V in Im-3m, +1.5% uniaxial strain along [111], other dimensions held by r2SCAN (remark: doubtful) → ρ_ph(300 K) in the ab plane 34.14 μΩ·cm, ρ_c (phonon-limited, 300 K) 33.60 μΩ·cm, dimensionless electron–phonon coupling λ_el-ph 2.155, average distance an electron travels between collisions at 300 K 1.229 nm; vs experiment: unstrained V (Im-3m): resistivity 19.7 μΩ cm (293 K), electron–phonon coupling constant 0.82 (inversion of superconducting tunnelling spectra)
C40 VSi2 by HSE06 → DOS within ~0.4 eV of E_F 0.324 states/eV per atom, highest phonon frequency at q = 0 for the cell used in the calculation 449.1 cm^-1
ZrSi2O6 in P-31m by PET-MAD-S 1.6 (machine-learned potential) → Voigt–Reuss–Hill shear modulus 149.8 GPa, modulus of elasticity (Hill average) 374.9 GPa, single-crystal elastic constant C11 495.0 GPa, single-crystal elastic constant C12 160.1 GPa, single-crystal elastic constant C13 145.6 GPa, single-crystal elastic constant C33 389.1 GPa
Ca2CuZnO4 in P4/mmm by SevenNet-l3i5 (machine-learned potential) (remark: without LO-TO splitting) → top zone-centre optical mode 715 cm^-1